formula	space group	case	experimental value	functional	volume [Å³/atom]
NpAs2	P4/nmm	-	volume = 20.95 Å³/atom (diffraction)	LDA	19.6
Y₄AuZn	P4/mmm, #123	-	-	vdW-DF-C09	25.0
PbHgSe₂	Amm2, #38	-	-	rev-vdW-DF2	26.4
HgZnSSe	R3m, #160	biaxial ε∥ = +1.5%, (0001) plane	-	Stillinger-Weber (force field)	24.2
Pb₃MgS₄	P4/mmm, #123	biaxial ε∥ = +3%, (001) plane	-	r2SCAN	26.2
Cu2SnTe3	Imm2	-	-	HSE06	29.0
RuPt₄Ni₃	I4/mmm, #139	-	-	r2SCAN	13.5
Cd₂Zn₄S₅Te	P3, #143	biaxial ε∥ = -3%, (0001) plane	-	Stillinger-Weber (force field)	22.0
TaW₆Co	P4/mmm, #123	-	-	SevenNet-0 (machine-learned potential)	15.8
Ni₃Se₂	Cmcm, #63	-	Ni3Se2 (R32): volume = 15.22 Å³/atom (diffraction)	r2SCAN	13.8
ZnTiCl6	Fm-3m	-	-	vdW-DF	29.8
Zn₄SiGe₃O₁₂	Cm, #8	biaxial ε∥ = +2%, (010) plane	-	PET-OMAD-S (machine-learned potential)	13.6